DFT results

Calculations on PbCd3Se2Te2 (Cm) with HISS yield an atomic volume of 32.9 Å^3/atom.

With PBEsol, we obtain for Zn2Ga2Sn2Bi5Sb (C2) an atomic volume of 32.8 Å^3/atom.

Calculations on epsilon-elemental iron ((11-20) biaxial strain, ε = -1.5%) with HSE06 yield an atomic volume of 9.4 Å^3/atom. Experiment gives unstrained Fe (Im-3m) a volume of 11.73 Å³/atom (diffraction).

Calculations on niobium(II) oxide (Pm-3m) (pressurized to 10 GPa) with PET-OMAD-S (machine-learned potential) yield an atomic volume of 11.8 Å^3/atom. Experiment gives NbO (Pm-3m) at ambient pressure a volume of 12.44 Å³/atom (diffraction).

Calculations on CaWS4 (I41/a) with r²SCAN yield an atomic volume of 24.4 Å^3/atom.

Calculations on BaSrAgBi (F-43m) (pressurized to 6 GPa) with HSE06 yield an atomic volume of 30.5 Å^3/atom.

Calculations on CoAl3 (Cmcm) with LDA yield an atomic volume of 13.2 Å^3/atom.

With r²SCAN, we obtain for LaTi2Ir3 (P4/mmm) an atomic volume of 17.2 Å^3/atom.

With rVV10, we obtain for Sn2GaSbS5 (R3m) an atomic volume of 24.6 Å^3/atom.

With r2SCAN+D3(BJ)-ATM, we obtain for Rb2TlInO4 (P2/m) ((010) biaxial strain, ε = +2%) an atomic volume of 16.4 Å^3/atom.

Calculations on Y2Fe4Si3Ge (Amm2) ((001) biaxial strain, ε = +1.2%) with PET-OMat-S (machine-learned potential) yield an atomic volume of 15.4 Å^3/atom.

With PBEsol, we obtain for ScMoN3 (Ama2) ((100) biaxial strain, ε = +4.5%) an atomic volume of 13.5 Å^3/atom.

Calculations on LaRu (P63/mmc) with HSE06 yield an atomic volume of 25.3 Å^3/atom.

Calculations on Ta2TiIr (Fm-3m) with mBEEF yield an atomic volume of 15.7 Å^3/atom.

With r2SCAN+D3(BJ), we obtain for Zn2Hg2SSe3 (P3m1) an atomic volume of 24.7 Å^3/atom.

With PBEsol, we obtain for CsKOsO4 (I-4) an atomic volume of 25.2 Å^3/atom.

With PET-OMat-S (machine-learned potential), we obtain for YWN3 (Pm) an atomic volume of 15.5 Å^3/atom.

With HSE12s, we obtain for Nb4AsP3 (C2) ((001) biaxial strain, ε = +0.75%) an atomic volume of 16.2 Å^3/atom.

With PBEsol, we obtain for ZrTiSi2 (Amm2) an atomic volume of 16.0 Å^3/atom.

With revTPSS, we obtain for Hf4PdGa (I422) an atomic volume of 19.0 Å^3/atom.

With TM, we obtain for Ru7Rh (Cmm2) an atomic volume of 13.5 Å^3/atom.

Calculations on GeSi5C5Sn (P3m1) with rMS-RPBEl yield an atomic volume of 12.8 Å^3/atom.

With r2SCAN+rVV10, we obtain for nickel thioindate (C2/m) an atomic volume of 22.3 Å^3/atom.

Calculations on TiZrB4 (P6/mmm) with LDA yield an atomic volume of 9.0 Å^3/atom.